Simulation summary

With r2SCAN+U+rVV10, we obtain for orthorhombic Fe2Mo3O12 a mass per unit volume of 3.60 g/cm³ and an energy relative to competing phases of 23 meV/atom.
Calculations on Ag4SbSe5 [I4/m] with r²SCAN yield a net magnetic moment μ of 0.00 Bohr magnetons per atom.
With r²SCAN, we obtain for MnPd4Au3 intermetallic [I4/mmm] an intermediate-to-maximum principal plasma frequency ratio of 0.97, an integrated solar absorptance A_sol of an optically flat surface of 36 %, a visible light transmittance of a film 10 nm thick of 24 %, a −ε_1/ε_2 at 633 nm of 0.23, a reflectivity R(λ = 633 nm) of 58 % and a reflectivity difference ΔR between polarisations at λ = 633 nm of 1 points.
With r²SCAN, we obtain for the manganese zinc nitride Mn2ZnN [Cmcm] a formation energy per atom of -0.39 eV per atom.
With r2SCAN+DMFT at 600 K with a fixed double counting, we obtain for Mg3Ni2Ga intermetallic [Fd-3m] (remark: with mostly assumed scattering) an electronic contribution to the thermal conductivity of the paramagnetic phase at 600 K (DMFT) of 43.3 W/m-K.
Calculations on Sn3Te2Se [P-3m1] with G0W0@r2SCAN yield a band narrowing at E_F from r2SCAN to G0W0 of -10 %, an occupied quasiparticle bandwidth from one-shot GW on r2SCAN of 8.73 eV and a Z(E_F) from r2SCAN-based G0W0 of 0.761.
With r2SCAN, from the Fermi surface, we obtain for Ta6RhAu intermetallic [Pm-3] an average plasma frequency of 3.18 eV.
As measured, BaGa2GeS6 (R3) has a thermal conductivity of 1.1 W/(m K) (along c, 298 K). With Boltzmann equation in r2SCAN, we obtain for BaGa2GeS6 [P1] a coherence fraction κ_C/(κ_P + κ_C) at 300 K from r2SCAN BTE calculations of 13.99 %, a lattice thermal conductivity anisotropy ratio κ_max/κ_min at 300 K (BTE, r2SCAN) of 1.18, a lattice thermal conductivity along the least conductive direction at 300 K (BTE, r2SCAN) of 0.88 W/m-K, a r2SCAN average phonon linewidth-to-frequency ratio at 300 K of 2.5 % and a mean phonon thermal conductivity at 300 K calculated with the r2SCAN functional of 0.942 W/m-K.
Calculations on α-KNO3 [Pnma] with strained cells' stresses (r2SCAN+rVV10) yield an input longitudinal modulus for the AMSET calculation of 36 GPa.
With r2SCAN, on the structure from r2SCANh, of the electrons alone, at long wavelengths, we obtain for HgCd4Te5 [I-4] a refractive index from the r2SCAN meta-GGA of 2.908 and an optical birefringence from the r2SCAN functional of 0.001.
Calculations on Bi2ScSe4Cl [C2/m] with strained cells' levels (r2SCAN, without spin-orbit coupling) yield a CBM deformation potential E_def of 2.2 eV.
With r2SCAN+rVV10, we obtain for K2MgZrMo4O16 [C2/m] a net magnetic moment μ of 0.00 Bohr magnetons per atom.
With r²SCAN, we obtain for Y2Tl3 intermetallic [P4/m] a shear modulus of 30 GPa and a tensile modulus of 76 GPa.
With r2SCAN+rVV10, for the best-conducting or the mean polarisation, we obtain for NaCl-type PaN (remark: above a zero of ε1 at 1.41 eV that is too damped to count) an energy of the lowest-lying plasmon mode for the most conducting or the mean polarization of 13.95 eV.
Calculations on Mn2Ga3 intermetallic [P4132] with r²SCAN yield a bulk modulus B_0 of 66 GPa.
Calculations on a (001) slab of radium silicide Ra2Si [Pnma] with r²SCAN yield an electron work function of 2.17 eV.
Calculations on BaCrReO6 [P312] with HSE06, on the structure from r2SCAN yield a high-frequency dielectric constant of 4.25.
With HSE06, we obtain for Ba3InSe4Cl [I4/mcm] a formation energy per atom of -1.93 eV per atom.
Calculations on NaVO2F2 [P2/c] with r²SCAN yield a formation energy per atom of -2.82 eV per atom.
Calculations on the magnesium zirconium oxide MgZr2O5 [Cmcm] with r²SCAN yield a bulk modulus B_0 of 154 GPa.
In experiments on GeTe (R3m), the optical gap is 0.5 eV. With rev-vdW-DF2, we obtain for cubic GeTe (spin-paired calculation) a calculated band gap of 0.33 eV.
With r²SCAN, we obtain for ordered In0.5Ga0.5AlO3 [C2/c] a volume of 11.6 Å3/atom.
Calculations on the lanthanum iridium boride LaIr6B4 [P6/mmm] with r2SCAN, quasi-harmonic to first order yield a direction-averaged linear expansion coefficient α_L(300 K) computed with the r2SCAN functional of 6.1 10⁻⁶/K, a linear thermal expansivity α averaged from 300 K to 1000 K using the r2SCAN meta-GGA of 7.0 10⁻⁶/K, a r2SCAN Grüneisen parameter γ at 300 K of 1.81 and a r2SCAN thermal pressure coefficient at 300 K of 4.34 MPa/K.
With r2SCAN+rVV10, we obtain for CsHoTe2 [R-3m] a bulk modulus B_0 of 32 GPa.
With r²SCAN, we obtain for ordered HoGe0.25Si0.75 [Pmm2] a shear modulus of 69 GPa and a tensile modulus of 167 GPa.
With r²SCAN, we obtain for Sr3PtZn3 intermetallic [C2/m] a shear modulus of 15 GPa and a tensile modulus of 39 GPa.
With r2SCAN+rVV10, we obtain for Nb3Mo2 intermetallic [P-3m1] a formation energy per atom of 0.40 eV per atom.
Calculations on Y2Zr2Rh intermetallic [I4/mmm] with r2SCAN, from the Fermi surface yield an average plasma frequency of 3.48 eV.
Calculations on TiNiSi-type MnCoGe with r2SCAN+DMFT at 600 K with a fixed double counting, paramagnetic, with an assumed rate for phonons yield a ρ(T = 600 K) calculated within DMFT of 214 μΩ·cm and a paramagnetic DMFT Seebeck coefficient at 600 K of -21 uV/K.
With r²SCAN, we obtain for the titanium tantalum carbide Ti2TaC3 [P-3m1] a net magnetic moment μ of 0.00 Bohr magnetons per atom.
Calculations on the magnesium hafnium nitride MgHfN2 [Pnma] with HSE06 yield a calculated band gap of 0.93 eV.
With r²SCAN, we obtain for the ordered SiTe0.5S0.5 (012) surface [P21/m] (remark: perhaps lowered by a distortion) a specific surface energy of 0.00 J/m^2.